Calculated properties

r2SCAN run on Na2SrGeO4 (I-42m) finished: atomic volume = 13.7 A^3/atom
r2SCAN run on KTl(SeH)2 (I4/m) finished: ρ = 4.79 g cm⁻³, energy above the convex hull of competing phases = 12 meV per atom, atomization energy per atom = 2.64 eV per atom
r2SCAN run on SrP3 (C2/m) finished: ρ = 3.36 g cm⁻³, energy above the convex hull of competing phases = -30 meV per atom, D(EF) = 0.01 per eV per atom
anisotropic Eliashberg theory in PBEsol run on Ba2RhH4 (I4/mmm) finished: anisotropic Eliashberg Tc = 0.0 K
a switching path (energies and Berry phases in r²SCAN+rVV10) run on CsAcGeTe4 (P2_1) finished: intrinsic coercive electric field Ec = 5.1 MV/cm
r²SCAN+rVV10 run on Li2SrGeS4 (I-42m) finished: net spin moment = 0.00 μB per atom
Boltzmann equation in PET-MAD, on a structure that the potential relaxed and DFT didn't run on KTa(BO3)2 (R-3), temperature: 300 finished: average lattice thermal conductivity at 300 K from the Boltzmann transport equation with a machine-learned potential = 2.72 W m-1 K-1, BTE-calculated κ_latt in the direction of easiest heat flow at 300 K (ML interatomic potential) = 3.56 W m-1 K-1, smallest eigenvalue of κ_lat (ML potential, phonon BTE, T = 300 K) = 1.02 W m-1 K-1, ratio of maximum to minimum directional lattice thermal conductivity at 300 K from the Boltzmann transport equation with a machine learning interatomic potential = 3.50, Tr(κL)/3 of the isotope-pure crystal at 300 K from the phonon Boltzmann equation with an ML interatomic potential = 2.74 W m-1 K-1, average phonon linewidth as a percentage of frequency at 300 K from a BTE calculation with a machine learning potential (MLP) = 3.8 %
r²SCAN+rVV10 run on Ba2AsCl (C2/c) finished: ΔEf = -2.03 eV per atom
HSE06 run on Na2MgSnTe4 (Pmn21) finished: calculated Eg^dir = 1.66 eV, calculated Eg (with SOC) = 1.52 eV
r²SCAN+rVV10 run on Li2SnGeS4 (C2) finished: atomic volume = 20.8 A^3/atom
r²SCAN+rVV10 run on chalcopyrite copper indium disulfide finished: atomic volume = 20.9 A^3/atom; vs experiment: volume 21.22 Å³/atom (diffraction)
linear response in PBEsol run on LaIn3Te4 (Pm-3m) finished: electron-phonon coupling constant λ = 0.69
rev-vdW-DF2 run on defect chalcopyrite cadmium indium telluride finished: ΔEf = -0.33 eV per atom
r2SCAN run on TlTiS2 (P-3m1) finished: net spin moment = 0.00 μB per atom
r²SCAN with the coupling to phonons run on La2Ru4BP3 (P4mm) finished: Sommerfeld constant γ from r2SCAN = 19.43 mJ/(mol K²)
an independent-particle absorption spectrum (r²SCAN+rVV10, shifted to G0W0's gap) run on NaSnTeI (Pmm2) finished: abs. coeff. (1064 nm) = 6.15 per μm, birefringence (λ = 1064 nm) = 1.992, refractive index n (λ = 1064 nm) = 4.99, calculated absorption onset relative to the band gap = 0.02 eV